Computed values

Mo2C (molybdenum carbide) in P-3m1, on the lattice of Ta2C by DFT (r2SCAN) → electronic density of states near the Fermi level (within about 0.2 eV) 0.590 states/eV per atom, mean Fermi velocity ⟨vF⟩ 5.494 10⁵ m/s, Drude plasma energy ħω_p averaged over directions 6.055 eV, ωp (basal plane) 5.667 eV, Drude plasma energy ħω_p along the c axis 6.763 eV, ρ0λ averaged over transport directions 8.129 10⁻¹⁶ Ω m²
intermetallic Hf2Al in P6_3/mmc, on the lattice of Nb2Al by hybrid DFT (HSE06) → electronic density of states near the Fermi level (within about 0.2 eV) 0.659 states/eV per atom
L12 Pd3V, +2.25% uniaxial strain along [111] by DFT (r2SCAN) (remark: not the ground state; doubtful) → electronic density of states near the Fermi level (within about 0.2 eV) 0.880 states/eV per atom, spin polarisation of the electronic states near the Fermi level 57.80 %, E_strain 6.486 meV atom⁻¹, σ_uniaxial (tensile > 0) 6.001 GPa
YHfPt4Si2 in P-6m2 by DFT (r2SCAN) → electronic density of states near the Fermi level (within about 0.2 eV) 0.177 states/eV per atom
In3BN2P2 in P-4m2, -1.5% biaxial strain in the (001) plane by DFT (r2SCAN) → electronic density of states near the Fermi level (within about 0.2 eV) 0.115 states/eV per atom, E_strain 3.939 meV atom⁻¹, average in-plane normal stress (+ tensile, − compressive) -2.501 GPa
Sn2SSeTe2 in P3m1 by rVV10 → electronic density of states near the Fermi level (within about 0.2 eV) 0.426 states/eV per atom
intermetallic CoNi3Pd2 in P3m1, on the lattice of CoNi3Cu2 by DFT (PBEsol) → electronic density of states near the Fermi level (within about 0.2 eV) 1.204 states/eV per atom, spin polarisation of the electronic states near the Fermi level -56.48 %, highest spin magnetic moment among all atomic sites 1.659 μB
AlTa2C MAX phase, -1.2% biaxial strain in the (10-10) plane by SCAN+rVV10 → electronic density of states near the Fermi level (within about 0.2 eV) 0.311 states/eV per atom, E_strain 5.216 meV atom⁻¹, average in-plane normal stress (+ tensile, − compressive) -4.881 GPa
TiPdAl in P63/mmc by vdW-DF3-opt1 → electronic density of states near the Fermi level (within about 0.2 eV) 0.741 states/eV per atom
Ta2CoAl3 in R-3m, +1% uniaxial strain along [11-20] by WC → electronic density of states near the Fermi level (within about 0.2 eV) 0.796 states/eV per atom, E_strain 1.311 meV atom⁻¹, σ_uniaxial (tensile > 0) 2.678 GPa
zinc-blende CoN by DFT (PBEsol) → electronic density of states near the Fermi level (within about 0.2 eV) 0.705 states/eV per atom, mean Fermi velocity ⟨vF⟩ 5.068 10⁵ m/s
HfTaNbC3 (hafnium tantalum niobium carbide) in Imm2, -0.5% uniaxial strain along [100] by DFT (PBEsol) → electronic density of states near the Fermi level (within about 0.2 eV) 0.295 states/eV per atom, E_strain 0.452 meV atom⁻¹, σ_uniaxial (tensile > 0) -2.543 GPa
LaOsSi3 (lanthanum osmium silicide) in I4mm, -3% biaxial strain in the (001) plane, other dimensions held by WC → electronic density of states near the Fermi level (within about 0.2 eV) 0.367 states/eV per atom
Mo in Im-3m, +0.8% biaxial strain in the (111) plane by DFT (PBEsol) → electronic density of states near the Fermi level (within about 0.2 eV) 0.620 states/eV per atom, mean Fermi velocity ⟨vF⟩ 7.948 10⁵ m/s, Drude plasma energy ħω_p averaged over directions 8.732 eV, ωp (basal plane) 8.734 eV, Drude plasma energy ħω_p along the c axis 8.726 eV, ρ0λ averaged over transport directions 5.936 10⁻¹⁶ Ω m² [expt.: Mo (Im-3m): product of resistivity and mean free path = 6.2 10⁻¹⁶ Ω m² (film, 295 K, by Fuchs' model, Fuchs-Sondheimer fit of resistivity against thickness); unstrained Mo (Im-3m): plasma energy = 7.5 eV, plasma energy = 7.2 eV (295 K, Drude fit)]
MgScTa in I4mm, on the lattice of MgScZr by DFT (PBEsol) → electronic density of states near the Fermi level (within about 0.2 eV) 0.957 states/eV per atom, mean Fermi velocity ⟨vF⟩ 2.752 10⁵ m/s, Drude plasma energy ħω_p averaged over directions 3.212 eV, ωp (basal plane) 3.786 eV, Drude plasma energy ħω_p along the c axis 1.508 eV, ρ0λ averaged over transport directions 16.29 10⁻¹⁶ Ω m²
intermetallic VCrPt4 in Pmmm, +3% uniaxial strain along [010] by AM05 → electronic density of states near the Fermi level (within about 0.2 eV) 0.860 states/eV per atom, spin polarisation of the electronic states near the Fermi level 12.92 %, highest spin magnetic moment among all atomic sites 1.606 μB